crystal & symmetry & system & theory & remark & result & observed \\
\hline
double perovskite LiLa2RuO6 & - & +1.2% biaxial strain in the (001) plane & DFT (r2SCAN) & - & strong-absorption onset (α = 10 μm⁻¹) 2.342 eV; 589 nm reflectivity 24.57 %; real part of the complex refractive index at 589 nm 2.962; extinction coefficient k at 589 nm 0.103; real part of the complex refractive index at 193 nm 2.256; extinction coefficient k at 193 nm 1.175 & - \\
ilmenite-type CuVO3 & R-3 & - & r2SCANh & - & strong-absorption onset (α = 10 μm⁻¹) 1.597 eV; 589 nm reflectivity 55.38 %; real part of the complex refractive index at 589 nm 4.231; extinction coefficient k at 589 nm 3.251; real part of the complex refractive index at 193 nm 1.117; extinction coefficient k at 193 nm 1.263 & - \\
rhombohedral Ca3NiMnO6 & R-3c & -2.4% biaxial strain in the (11-20) plane & DFT (r2SCAN) & not the ground state & strong-absorption onset (α = 10 μm⁻¹) 3.261 eV; 589 nm reflectivity 17.53 %; real part of the complex refractive index at 589 nm 2.440; extinction coefficient k at 589 nm 0.005; real part of the complex refractive index at 193 nm 2.006; extinction coefficient k at 193 nm 0.809 & - \\
orthorhombic IrAsTe & Pca21 & -0.75% uniaxial strain along [010] & hybrid DFT (HSE06) & - & strong-absorption onset (α = 10 μm⁻¹) 2.454 eV; 589 nm reflectivity 39.27 %; real part of the complex refractive index at 589 nm 4.355; extinction coefficient k at 589 nm 0.077; real part of the complex refractive index at 193 nm 2.103; extinction coefficient k at 193 nm 2.598 & - \\
cubic Ag3PO4 (silver phosphate) & P-43n & +2.25% biaxial strain in the (001) plane & DFT (r2SCAN) & - & strong-absorption onset (α = 10 μm⁻¹) 3.919 eV; 589 nm reflectivity 12.63 %; real part of the complex refractive index at 589 nm 2.100; extinction coefficient k at 589 nm 0.073; real part of the complex refractive index at 193 nm 2.007; extinction coefficient k at 193 nm 0.981 & unstrained Ag3PO4 (P-43n): refractive index 1.975 (powder, at 589 nm, grain immersion in index oils) \\
Li9NS3 & Pm-3m & - & HLE16 & - & strong-absorption onset (α = 10 μm⁻¹) 4.951 eV; 589 nm reflectivity 10.98 %; real part of the complex refractive index at 589 nm 1.991; extinction coefficient k at 589 nm 0.000; real part of the complex refractive index at 193 nm 3.127; extinction coefficient k at 193 nm 0.902 & - \\
rhombohedral CdGeO3 (cadmium metagermanate) & R-3c & - & PBE0 & - & strong-absorption onset (α = 10 μm⁻¹) 5.035 eV; 589 nm reflectivity 10.74 %; real part of the complex refractive index at 589 nm 1.975; extinction coefficient k at 589 nm 0.000; real part of the complex refractive index at 193 nm 2.255; extinction coefficient k at 193 nm 0.337 & - \\
Ba2CuInO3S & P4/nmm & - & DFT (PBEsol) & - & strong-absorption onset (α = 10 μm⁻¹) 2.570 eV; 589 nm reflectivity 21.40 %; real part of the complex refractive index at 589 nm 2.695; extinction coefficient k at 589 nm 0.251; real part of the complex refractive index at 193 nm 2.587; extinction coefficient k at 193 nm 1.668 & - \\
tetragonal ordered Hf0.5Ti0.5GeO4 & I-4 & +0.8% biaxial strain in the (001) plane & DFT (PBEsol) & - & strong-absorption onset (α = 10 μm⁻¹) 2.738 eV; 589 nm reflectivity 19.76 %; real part of the complex refractive index at 589 nm 2.601; extinction coefficient k at 589 nm 0.000; real part of the complex refractive index at 193 nm 2.117; extinction coefficient k at 193 nm 1.307 & - \\
monoclinic Cd3SnSi2O8 & C2/m & - & Hartree-Fock & - & strong-absorption onset (α = 10 μm⁻¹) 9.468 eV; 589 nm reflectivity 5.600 %; real part of the complex refractive index at 589 nm 1.620; extinction coefficient k at 589 nm 0.000; real part of the complex refractive index at 193 nm 1.727; extinction coefficient k at 193 nm 0.000 & - \\
chalcopyrite silver aluminum selenide & I-42d & +0.5% uniaxial strain along [001] & hybrid DFT (HSE06) & - & strong-absorption onset (α = 10 μm⁻¹) 3.849 eV; 589 nm reflectivity 18.48 %; real part of the complex refractive index at 589 nm 2.508; extinction coefficient k at 589 nm 0.000; real part of the complex refractive index at 193 nm 2.411; extinction coefficient k at 193 nm 1.623 & unstrained AgAlSe2 (chalcopyrite, I-42d): refractive index 2.47 \\
monoclinic Sr4GeSeI2 & P2/m & - & PBE0 & - & strong-absorption onset (α = 10 μm⁻¹) 2.345 eV; 589 nm reflectivity 22.33 %; real part of the complex refractive index at 589 nm 2.741; extinction coefficient k at 589 nm 0.350; real part of the complex refractive index at 193 nm 2.119; extinction coefficient k at 193 nm 1.103 & - \\
YCuO3 & Pbcm & - & hybrid DFT (HSE06) & doubtful: the result may have an error that comes from the set-up or the analysis & strong-absorption onset (α = 10 μm⁻¹) 2.969 eV; 589 nm reflectivity 20.18 %; real part of the complex refractive index at 589 nm 2.631; real part of the complex refractive index at 193 nm 1.544; extinction coefficient k at 193 nm 0.507 & - \\
tetragonal Rb2VSeCl5 & I4mm & - & DFT (r2SCAN) & - & strong-absorption onset (α = 10 μm⁻¹) 1.683 eV; 589 nm reflectivity 25.48 %; real part of the complex refractive index at 589 nm 2.359; extinction coefficient k at 589 nm 1.175; real part of the complex refractive index at 193 nm 1.363; extinction coefficient k at 193 nm 0.369 & - \\
wolframite-type indium tantalate & - & -2% biaxial strain in the (010) plane & hybrid DFT (HSE06) & - & strong-absorption onset (α = 10 μm⁻¹) 5.832 eV; 589 nm reflectivity 12.10 %; real part of the complex refractive index at 589 nm 2.067; extinction coefficient k at 589 nm 0.000; real part of the complex refractive index at 193 nm 3.087; extinction coefficient k at 193 nm 0.592 & - \\
PbHg2Zn3Se6 & Pmm2 & - & DFT (r2SCAN) & - & strong-absorption onset (α = 10 μm⁻¹) 1.976 eV; 589 nm reflectivity 31.24 %; real part of the complex refractive index at 589 nm 3.385; extinction coefficient k at 589 nm 0.680; real part of the complex refractive index at 193 nm 1.855; extinction coefficient k at 193 nm 1.747 & - \\